Computed values

| Compound | Space group | Case | Functional | Remark | Result | experimental value |
|---|---|---|---|---|---|---|
| Ga$_3$PAsSb | #156 | - | WC | doubtful: it includes the strain energy of another functional's geometry | energy of formation -0.2 eV per atom | - |
| Nb-Mo compound NbMo$_2$ | #139 | - | optB88-vdW | - | density of states within about 0.2 eV of the Fermi level 0.505 states/eV per atom; mean Fermi velocity 7.503 10⁵ m/s; shear modulus (Hill average) 95.64 GPa; Young's modulus (Hill average) 252.5 GPa; elastic constant C11 409.2 GPa; elastic constant C12 148.2 GPa | - |
| barium cadmium phosphide BaCd$_2$P$_2$ | #164 | -0.8% biaxial strain in the (0001) plane | PBE | without LO-TO splitting | top optical phonon 246 cm⁻¹ | unstrained BaCd2P2 (P-3m1): highest zone-centre phonon = 262 cm⁻¹ (powder, Raman) |
| Ga$_3$AlN$_3$As | #156 | - | LDA | - | energy of formation -0.5 eV per atom | - |
| CaAg5 | P6/mmm | - | AM05 | - | volume 20 Å³ per atom | - |
| WVSi4 | I41/amd | - | MACE-MPA-0 (machine-learned potential) | - | energy of formation -0.4 eV per atom | - |
| Mo6PbSe4S4 | P-1 | +1% biaxial strain in the (001) plane | PBE | - | volume 21 Å³ per atom | - |
| W-Rh compound WRh$_3$ | #194 | - | LDA | - | calculated band gap 0.0 eV | - |
| Ge$_2$CSe$_6$ | #21 | at 1.5 GPa | LDA | - | calculated band gap 0.0 eV | - |
| scandium niobate (ScNbO$_4$) | #115 | on the lattice of AlNbO4 | PBEsol | - | calculated band gap 1.8 eV | ScNbO4 (P2/c): optical gap = 4.8 eV (from a fit with excitons, not a Tauc plot, at room temperature, by diffuse reflectance, on a powder) |
| PtCoO2 | R-3m | - | PBE | - | volume 11 Å³ per atom | - |
| Co-Mo compound Co$_5$Mo$_3$ | #155 | - | PET-OMat-S (machine-learned potential) | - | volume 12 Å³ per atom | - |